Computed values

## anti-rutile dititanium nitride
r²SCAN results
E_form: -1.47 eV/atom
expt.: formation enthalpy = -397.4 kJ/mol (handbook value quoted as experimental)

## Pd2MnGa in Fm-3m, no. 225
rVV10 results
volume: 15.2 Å3/atom

## Co3Ge2S2 in R-3m, no. 166
LDA results
electronic density of states near the Fermi level (within about 0.2 eV): 0.691 states/eV per atom
maximum spin magnetic moment on a single atom: 0.000 μB
spin polarisation in the vicinity of the Fermi level: 14.50 %

## Li3WO3H3 in R3, no. 146
HSE results
calculated band gap: 4.88 eV

## SrAg2GeS4 in Pmn21, no. 31
SCAN results
hole effective mass (harmonic mean over directions): 0.964 m0

## YBO2Se in Cmc21, no. 36
SG4 results
remark: doubtful
hole effective mass (harmonic mean over directions): 0.676 m0

## Sc2Al3InN6 in P1, no. 1
HSE results
calculated band gap: 4.14 eV

## Cd3MgS2Te2 in R3m
MS0 results
electron effective mass: 0.14 m0